First-principles data

At the r2SCAN+D4 level, monoclinic Bi8O8Te3Se [C2/m, #12] (remark: doubtful) shows a reciprocal of the direction-averaged inverse hole effective mass of 0.373 m₀.
According to LDA, neutral antisite W on the Nb sublattice (W_Nb) (site 1 of 2) in trigonal Nb2W2SSe7 [P3m1, #156] (48-atom cell, from the pure elements) (remark: doubtful: it includes the strain energy of another functional's geometry) has an E_form of 0.74 eV.
At the PBE level, a (110) film of Mg2Si (about 11 Å thick, with Ca for the outermost Mg) shows an average nearest-neighbor distance ⟨d_NN⟩ of 2.761 Å, a thickness between the outermost atoms of 9.582 Å and a distance from a substituted site to the nearest host atom in the film of 2.777 Å.
At the r2SCAN level, a (11-20)-oriented rhombohedral CaZnO2 surface [R-3m, #166] (6.4 Å film) shows a surface energy σ of 1.33 J m-2.
At the HSE06@PBE level, the (010) surface of Ge2SiN4 [P21/m] (7.6 Å film) shows an IP of 6.77 eV.
According to PBEsol, a neutral Ge interstitial in diamond-cubic Ge [Fd-3m] (32-atom cell) has a max. displacement of host atoms of 0.156 Å.
According to PBE, monoclinic HfZrTi4N6 [Pm, #6] has a DOS within ~0.4 eV of E_F of 0.402 states/eV per atom.
At the PBE level, the (10-10) surface of CuAl3 [P-3m1] (7.2 Å film) shows a work function of 3.89 eV.
According to PBE, a neutral Ag vacancy (V_Ag) in alpha′-Ag3In (32-atom cell, In-rich) (remark: doubtful: it includes the strain energy of another functional's geometry) has an E_form of 0.35 eV.
At the PBEsol level, a neutral Pd vacancy in Pd [Fm-3m] (27-atom cell) (remark: doubtful) shows a DOS within ~0.4 eV of E_F of 1.572 states/eV per atom.
According to PBEsol, a (001)-oriented cubic gold diantimonide surface [Pa-3, #205] (6.7 Å film) has a surface energy σ of 0.55 J m-2.
According to HSE06@PBE, a thin film exposing the (11-20) face of ordered Ga0.6Al0.4Sb (about 9 Å thick ({110} on the underlying cubic axes)) has an IP of 4.94 eV.
According to LDA, a (001)-oriented δ′-dititanium nitride surface (11.0 Å film) has a calculated energy gap of 0.00 eV.
According to optB88-vdW, a (110)-oriented orthorhombic Fe2PtNi surface [Pmmm, #47] (6.3 Å film) (remark: doubtful: it includes the strain energy of another functional's geometry) has a surface energy σ of 2.29 J m-2.
In experiments on NbN (Fm-3m), the volume is 10.52 Å³/atom (diffraction). At the PBE level, delta-niobium mononitride shows a cell volume per atom of 10.8 Å^3/atom.
According to WC, a thin film exposing the (010) face of titanium monosilicide (about 10 Å thick, with Zr for the outermost Ti) has a calculated energy gap of 0.00 eV.
At the PBEsol level, orthorhombic Co4SiV [Pmc2_1, #26] shows a cell volume per atom of 10.5 Å^3/atom.
At the rev-vdW-DF2 level, a two-dimensional structure of rhombohedral GeSb2SeTe3 [R3m, #160] (1 layer) shows an E_form of -0.09 eV per atom.
According to PBE, neutral antisite Nb on the Li sublattice (Nb_Li) in rhombohedral NaLiNb2O6 [R3, #146] (40-atom cell, from the pure elements) has an E_form of 2.53 eV.
According to r2SCAN, a two-dimensional structure of TiWS2Se2 has a work function of 6.03 eV.
At the LDA level, a (001)-oriented orthorhombic ordered Sn0.5Ge0.5 surface [Pmma, #51] (12.3 Å film, hydrogen-capped) (remark: doubtful: the gap is so narrow that the bands may be crossed or inverted) shows a calculated direct gap E_g,dir of 0.181 eV.
According to PBEsol, a (11-20)-oriented trigonal In2NAs surface [P3m1, #156] (5.8 Å film) has an IP of 4.99 eV.
According to PBE, the (010) surface of Mg2CdZnO4 [Amm2] (8.0 Å film) has an IP of 4.80 eV.
According to r2SCAN, neutral antisite In on the Sb sublattice (In_Sb) (site 5 of 7) in rhombohedral In6GaSb7 [R3m, #160] (42-atom cell) has a DOS within ~0.4 eV of E_F of 0.146 states/eV per atom.
According to SevenNet-l3i5 (machine-learned potential), tetragonal ordered NaBr0.5Cl0.5 [P4/mmm, #123] has a compression modulus of 21 GPa.
At the optB88-vdW level, an In substitutional on Nb (In_Nb) (site 1 of 2) in monoclinic niobium ditelluride [C2/m, #12] (1 in 9) shows a DOS within ~0.4 eV of E_F of 0.504 states/eV per atom.
According to r2SCAN, neutral antisite Mg on the S sublattice (Mg_S) (next to 6 Mg) in monoclinic Mg5ZnS6 [C2/m, #12] (24-atom cell) (remark: doubtful) has a M_tot per cell of 0.333 Bohr magnetons and a largest single-site spin moment (m_max) of 0.029 Bohr magnetons.
According to PBEsol, monoclinic Ga2Al2GeO8 [C2/m, #12] has a compression modulus of 169 GPa.
At the PBE level, monoclinic TiMoAl6 [C2/m, #12] shows a DOS within ~0.4 eV of E_F of 0.308 states/eV per atom.
At the PET-OMAD-S+D3(BJ) (machine-learned potential) level, monoclinic Pb4HfZr3S12 [Pm, #6] shows a Voigt–Reuss–Hill shear modulus of 28.56 GPa, a Hill Young's modulus E_H of 69.42 GPa, a highest Gamma-point phonon wavenumber of the calculated cell of 342.8 cm-1, a mixing enthalpy with respect to Pnma PbZrS3 and Pnma PbHfS3 of 0.035 meV atom⁻¹, an isotropic Poisson ratio (VRH) of 0.215 and an aggregate compressional wave velocity V_P of 3.489 km/s.
At the PBE+D3(BJ) level, a two-dimensional structure of rhombohedral ScSbSe2Te [R3m, #160] (3 layers) shows a cleaving energy of 0.59 J m-2.
At the r2SCAN level, orthorhombic iron tetraboride [Pnnm, #58] (remark: doubtful: it includes the strain energy of another functional's geometry) shows an E_form of -0.08 eV per atom.